Calculated properties

DFT (r2SCAN) run on Cd3PbSe2S2 (C2), +1.5% shear strain between [001] and [010] finished: strain energy = 0.228 meV per atom, shearing stress = 0.169 GPa
HSE06+BSE run on potassium hexafluorotantalate (Fm-3m), on the lattice of TlTaF6 finished: lowest direct exciton binding energy = 5.042 eV, lowest bright exciton energy = 4.352 eV, refractive index at 589 nm including excitonic effects = 1.377
HISS+SOC run on SnLaC (P4/nmm) finished: volume = 23.8 Å^3/atom
DFT (r2SCAN) run on KGeP (R3m) finished: calculated Eg^dir = 1.439 eV
hybrid DFT (HSE06) run on WAl6O12 (R-3), at 4 GPa finished: calculated energy band gap = 4.24 eV
DFT (r2SCAN) run on beta-lead dioxide, +1.2% biaxial strain in the (100) plane finished: strain energy = 1.940 meV per atom, mean in-plane stress (negative in compression) = 1.857 GPa
optB88-vdW run on TiSi2-type titanium digermanide finished: electronic density of states near the Fermi level (within about 0.2 eV) = 0.385 states/eV per atom
hybrid DFT (HSE06) run on aluminum arsenate (Fd-3m) finished: density = 4.410 g cm⁻³, mean nearest-neighbor separation = 1.687 angstrom, lattice parameter a = 7.935 angstrom, mean bond length at the As site for 4-fold coordination = 1.671 angstrom; vs expt.: AlAsO4 (alarsite, P3121): density = 3.32 g/cm³
PET-OMat-S (machine-learned potential) run on Al2CuSc (P4/mmm) finished: lowest ω_opt(Γ) (< 0 if imaginary) = 115.7 1/cm
DFT-PBEsol run on MoPt2-type Ni2V, -0.8% biaxial strain in the (001) plane finished: volume = 10.9 Å^3/atom; vs expt.: unstrained Ni2V (Immm): volume = 11.57 Å³/atom (diffraction)
vdW-DF3-opt2 run on HfTlRbF6 (P312) finished: θD from elastic constants = 142.6 K
DFT-PBEsol run on Ca4MgSe5 (R-3m) finished: average electron effective mass = 0.41 m_0
PET-OMat-S (machine-learned potential) run on Mg3Ti2Ru (P4/mmm) finished: elastic stiffness constant C44 = 36.76 GPa, Poisson's ratio νH in the Hill approximation = 0.319, longitudinal sound velocity vl (polycrystalline) = 5.039 km s⁻¹, transverse wave speed cT in a polycrystalline solid = 2.596 km s⁻¹, θD from elastic constants = 324.8 K
hybrid DFT (HSE06) run on Ga5N3As2 (R3m) finished: volume = 15.5 Å^3/atom
DFT (r2SCAN) run on AlZn2V (C2/m) finished: lattice parameter a = 5.334 angstrom, unit cell dimension b = 5.332 angstrom, lattice parameter c = 3.860 angstrom, density = 6.312 g cm⁻³, mean nearest-neighbor separation = 2.666 angstrom, mean bond length at the Al site for 12-fold coordination = 2.688 angstrom
SOGGA run on GaIn3PSb3 (Pm) finished: lowest ω_opt(Γ) (< 0 if imaginary) = 19.50 1/cm
WC run on Gd2AsN (P4/mmm) finished: electronic density of states near the Fermi level (within about 0.2 eV) = 0.083 states/eV per atom, spin polarization near EF = 29.61 %, max. atomic spin moment ms = 6.957 μ_B
DFT-PBEsol run on SnSi2Ge2 (Cm) finished: volume = 23.6 Å^3/atom
WC run on Ag4CoFePd6 (I4/mmm) (remark: not the ground state) finished: electronic density of states near the Fermi level (within about 0.4 eV) = 0.691 states/eV per atom, spin polarization near EF = -43.20 %, max. atomic spin moment ms = 3.160 μ_B
DFT-PBEsol run on GaInP2O8 (C2) finished: formation energy from the elements = -2.08 eV/atom
rev-vdW-DF2 run on Al3Ru (P4/nmm) finished: electronic density of states near the Fermi level (within about 0.2 eV) = 0.517 states/eV per atom
SCAN run on Ga4P2AsSb (Pmm2) finished: formation energy from the elements = -0.31 eV/atom
MACE-MPA-0 (machine-learned potential) run on AlGa4N4As (I-4m2) (remark: doubtful: it relaxed to a cell whose proportions differ from the given one's by over 8%) finished: formation energy from the elements = -0.53 eV/atom
MACE-MPA-0 (machine-learned potential) run on Ag2BaSiSTe3 (Cm) finished: polycrystalline shear modulus in the Voigt-Reuss-Hill approximation = 9.37 GPa, E_VRH = 25.44 GPa, Poisson's ratio νH in the Hill approximation = 0.357, longitudinal sound velocity vl (polycrystalline) = 2.812 km s⁻¹, transverse wave speed cT in a polycrystalline solid = 1.325 km s⁻¹, θD from elastic constants = 141.4 K